First-principles data

crystal; method; maximum spin magnetic moment on a single atom [μB]; experiment
rhombohedral bismuth iron oxide; LDA; 3.488; ordered moment = 4.11 μB (rhombohedrally distorted perovskite, single crystal, for Fe)